DFT results

* BaSrSnGeN4 (No. 82): B1WC volume 16.1 Å3/atom
* B4P3As (P3m1): DFT-PBEsol volume 12.1 Å3/atom
* InGaS3 (No. 9): WC volume 23.5 Å3/atom
* MgLa2IrO6 (No. 14): DFT (r2SCAN) volume 12.4 Å3/atom
* Nb3Cu (Pm-3n): PET-MAD-S 1.6 (machine-learned potential) volume 16.6 Å3/atom
* TiTaAl2C4 (No. 12): PET-OMat-S (machine-learned potential) volume 10.3 Å3/atom
* PtPdV6Si3Ge (Pm): DFT-PBEsol volume 13.3 Å3/atom
* V3MnRe2Co3Pt3 (No. 2): DFT-PBEsol (remark: doubtful: it relaxed to a cell whose proportions differ from the given one's by over 8%) volume 12.7 Å3/atom
* Y2Fe3Al (P63/mmc): MACE-MPA-0 (machine-learned potential) volume 17.0 Å3/atom
* AuClF (C2/c): vdW-DF3-opt2 volume 19.9 Å3/atom
* MgTiAu4 (No. 123): SevenNet-l3i5 (machine-learned potential) volume 17.9 Å3/atom
* CoPt2Ni2 (No. 160): DFT-PBEsol volume 12.6 Å3/atom
* AgCl4 (C2/m): r²SCAN+D3(BJ) volume 27.6 Å3/atom
* La2RuZn4 (No. 129): DFT (r2SCAN) volume 19.9 Å3/atom
* Am4AsP3 (No. 221): DFT-PBEsol volume 22.9 Å3/atom
* CaYPt4Sn2 (No. 187): DFT (r2SCAN) volume 20.3 Å3/atom
* RuRh2 (No. 139): DFT-PBEsol volume 13.4 Å3/atom
* Co3Tl2O8 (C2/m): hybrid DFT (HSE06) volume 10.8 Å3/atom
* Ag2BiO3 (No. 7): r²SCANh volume 15.1 Å3/atom [experimental value: volume 14.99 Å³/atom (diffraction)]
* AlGa5P2As4 (No. 12): SevenNet-l3i5 (machine-learned potential) volume 18.6 Å3/atom
* Rb2SnBr5Cl (No. 107): DFT-PBEsol volume 32.7 Å3/atom
* RuCo2Ni3Al6 (No. 10): DFT-PBEsol volume 11.9 Å3/atom
* ScCr2W3 (No. 8): DFT (r2SCAN) volume 15.0 Å3/atom
* VCr5 (No. 65): DFT-PBEsol volume 11.4 Å3/atom
* AlB2-type TiB2: DFT-PBEsol volume 8.4 Å3/atom [experimental value: volume 8.55 Å³/atom (diffraction)]
* RuRh3 (No. 139): DFT (r2SCAN) volume 13.7 Å3/atom
* Mn3PtS8 (No. 166): rVV10 volume 19.2 Å3/atom
* LaNi4Si2 (No. 140): DFT (r2SCAN) volume 13.9 Å3/atom
* Ru5Ir (No. 189): DFT (r2SCAN) volume 13.6 Å3/atom
* CsRbBr2F2 (No. 63): hybrid DFT (HSE06) volume 29.8 Å3/atom
* La4HfZrRu2As4O4 (No. 121): TM volume 18.9 Å3/atom
* Zr5C2N3 (No. 139): MACE-MPA-0 (machine-learned potential) volume 12.6 Å3/atom